First-principles data

Formula, Space group, Method, V/N [A^3/atom], experimental value
orthorhombic AuCdCsS₂, "Cccm, no. 66", r²SCAN+rVV10, 27.7, AuCdCsS2 (Cmme): volume 27.93 Å³/atom (diffraction)
triclinic CoCs₃F₆, "P1̄, no. 2", r²SCAN+U, 20.3, -
double perovskite FeMn₂O₆Re, -, r2SCAN meta-GGA, 10.4, -
SrLaFe2O6, Cm, r²SCAN+U, 11.8, -
U2CoSb4, P-4m2, r²SCAN+rVV10, 24.6, -
rhombohedral Pt₅Si₂, "R3̄m, no. 166", r2SCAN meta-GGA, 15.8, -
monoclinic F₆Li₂RbY, "P2₁/m, no. 11", r2SCAN meta-GGA, 12.4, -
rhombohedral KS₂Sb, "R3̄m, no. 166", r²SCAN+rVV10, 25.6, -
tetragonal ordered Pd₃Cd₀.₅Zn₀.₅, "P4/mmm, no. 123", r2SCAN meta-GGA, 15.2, -
KLiPt, P63/mmc, r2SCAN meta-GGA, 24.7, -
CuMn(CO3)2, P21/c, r²SCAN+U, 9.9, -
orthorhombic AlFe₃O₆, "Pna2₁, no. 33", r2SCAN meta-GGA, 10.2, -
KCdAu3(CN)6, P312, r2SCAN meta-GGA, 19.7, "volume 19.70 Å³/atom (295 K, diffraction)"
anatase-type NOTa, -, r2SCAN meta-GGA, 13.1, NOTa (P21/c): volume 10.66 Å³/atom (diffraction)
monoclinic Bi₂O₃, "C2/c, no. 15", r²SCAN+rVV10, 16.4, Bi2O3 (P-421c): volume 16.91 Å³/atom (diffraction)
rhombohedral ordered MgSe₀.₅S₀.₅, "R3̄m, no. 166", HSEsol, 18.6, -